Simulation summary

Task: estimate the MACE-MPA-0 (machine-learned potential) result for LiRuPb2O6 (space group R3) (remark: doubtful: it relaxed to a cell whose proportions differ from the given one's by over 8%; without LO-TO splitting).
Answer: highest optical phonon frequency at Γ 541 cm-1

Q: What does GFN1-xTB (tight binding) give for B3 N2 P1 (space group Fmm2) (remark: without LO-TO splitting)?
A: The highest optical phonon frequency at Γ is 1296 cm-1.

Q: What does PET-OMat-S (machine-learned potential) give for V2Sb (space group I4/mmm) (remark: without LO-TO splitting)?
A: The highest optical phonon frequency at Γ is 257 cm-1.

Q: What does PET-OMat-S (machine-learned potential) give for Ge3 Si2 Y2 (space group C2/m) (remark: without LO-TO splitting)?
A: The highest optical phonon frequency at Γ is 384 cm-1.

Task: estimate the PET-OMat-S (machine-learned potential) result for O6 Pd1 Rh1 Sr1 (space group P312) (remark: without LO-TO splitting).
Answer: highest optical phonon frequency at Γ 618 cm-1

Task: estimate the rVV10 result for C28H16S2 (space group P21/c) (at 1.5 GPa) (remark: without LO-TO splitting).
Answer: highest optical phonon frequency at Γ 3200 cm-1

Q: What does PET-OMAD-S (machine-learned potential) give for Hf1 N5 Zr5 (space group C2/m) (remark: without LO-TO splitting)?
A: The highest optical phonon frequency at Γ is 548 cm-1.

Task: estimate the MACE-MPA-0 (machine-learned potential) result for C6 Cs2 Li1 N6 Os1 (space group Fm-3m) (remark: without LO-TO splitting).
Answer: highest optical phonon frequency at Γ 2169 cm-1

Task: estimate the DFT (PBEsol) result for Ba2SrPbTe4 (space group P2/m) (remark: without LO-TO splitting).
Answer: highest optical phonon frequency at Γ 129 cm-1

Q: What does PET-OMAD-S+D3(BJ) (machine-learned potential) give for C1 S2 (space group P42/mnm) (remark: doubtful: it relaxed to a cell whose proportions differ from the given one's by over 8%; without LO-TO splitting)?
A: The highest optical phonon frequency at Γ is 1515 cm-1.
Experimentally, C1 S2 (Cmce) has a highest zone-centre phonon of 1530 cm⁻¹ (ATR infrared).

Q: What does DFT (PBEsol) give for Ta4 Ti5 V1 (space group P4/mmm) (remark: without LO-TO splitting)?
A: The highest optical phonon frequency at Γ is 247 cm-1.

Q: What does PET-MAD-S 1.6 (machine-learned potential) give for MgHg2Zn3Se6 (space group Pmm2) (remark: without LO-TO splitting)?
A: The highest optical phonon frequency at Γ is 324 cm-1.

Task: estimate the MACE-MPA-0+D3(BJ) (machine-learned potential) result for As1 Br1 C1 (space group R3m) (remark: without LO-TO splitting).
Answer: highest optical phonon frequency at Γ 1159 cm-1

Task: estimate the PET-OMAD-S+D3(BJ) (machine-learned potential) result for Cu1 In2 Li1 S2 Se2 (space group C2) (remark: without LO-TO splitting).
Answer: highest optical phonon frequency at Γ 429 cm-1

Q: What does rVV10 give for C12H11Cl3CoN6 (space group P-1) (at 1 GPa) (remark: without LO-TO splitting)?
A: The highest optical phonon frequency at Γ is 3246 cm-1.

Task: estimate the SevenNet-0 (machine-learned potential) result for AuCu3-type UAl3 (remark: not the ground state; without LO-TO splitting).
Answer: highest optical phonon frequency at Γ 235 cm-1

Q: What does PET-MAD-S 1.6 (machine-learned potential) give for Hg2 Mg3 S4 Se1 (space group I-4m2) (remark: without LO-TO splitting)?
A: The highest optical phonon frequency at Γ is 368 cm-1.

Task: estimate the rVV10 result for C20H14F4O4 (space group P-1) (remark: without LO-TO splitting).
Answer: highest optical phonon frequency at Γ 3162 cm-1

Q: What does DFT (PBEsol) give for Ti2MnRh2CuGa2 (space group P-4m2) (remark: without LO-TO splitting)?
A: The highest optical phonon frequency at Γ is 298 cm-1.

Q: What does DFT (PBEsol) give for Ge4 Hg1 Ir8 Li3 (space group I4/mmm) (remark: without LO-TO splitting)?
A: The highest optical phonon frequency at Γ is 447 cm-1.

Q: What does DFT (PBEsol) give for Nb3 W3 Zr2 (space group Immm) (remark: without LO-TO splitting)?
A: The highest optical phonon frequency at Γ is 232 cm-1.

Task: estimate the r2SCAN meta-GGA result for B2 Fe2 Mn1 (space group P4/mbm) (remark: doubtful; without LO-TO splitting).
Answer: highest optical phonon frequency at Γ 735 cm-1

Q: What does HSE06 hybrid DFT give for Cd1 Cu1 La1 Pd1 (space group R3m) (remark: without LO-TO splitting)?
A: The highest optical phonon frequency at Γ is 162 cm-1.

Task: estimate the HSE06 hybrid DFT result for HfFe4Pd (space group F-43m) (remark: without LO-TO splitting).
Answer: highest optical phonon frequency at Γ 376 cm-1

Q: What does PET-OMat-S (machine-learned potential) give for C2 Cu1 Sc2 (space group C2/m) (remark: doubtful: it relaxed to a cell whose proportions differ from the given one's by over 8%; without LO-TO splitting)?
A: The highest optical phonon frequency at Γ is 616 cm-1.

Task: estimate the r2SCAN meta-GGA result for RuCo2NiAl4 (space group P4/mmm) (remark: doubtful; without LO-TO splitting).
Answer: highest optical phonon frequency at Γ 428 cm-1

Q: What does PET-MAD-S 1.6 (machine-learned potential) give for Ba2 N4 Sb1 V1 (space group P4mm) (remark: without LO-TO splitting)?
A: The highest optical phonon frequency at Γ is 843 cm-1.

Task: estimate the DFT (PBEsol) result for Ni1 Pt2 Ta1 (space group I4/mmm) (remark: without LO-TO splitting).
Answer: highest optical phonon frequency at Γ 199 cm-1

Task: estimate the PET-OMat-S (machine-learned potential) result for Ag1 Au1 Cu6 Zn4 (space group I4/mmm) (remark: without LO-TO splitting).
Answer: highest optical phonon frequency at Γ 216 cm-1

Q: What does DFT (PBEsol) give for Pb2 Se3 Te1 Zn2 (space group P3m1) (remark: without LO-TO splitting)?
A: The highest optical phonon frequency at Γ is 215 cm-1.

Task: estimate the DFT (PBEsol) result for Cd1 Cu4 Zr1 (space group F-43m) (remark: without LO-TO splitting).
Answer: highest optical phonon frequency at Γ 319 cm-1

Q: What does DFT (PBEsol) give for Ge1 V7 (space group Pm-3) (remark: without LO-TO splitting)?
A: The highest optical phonon frequency at Γ is 318 cm-1.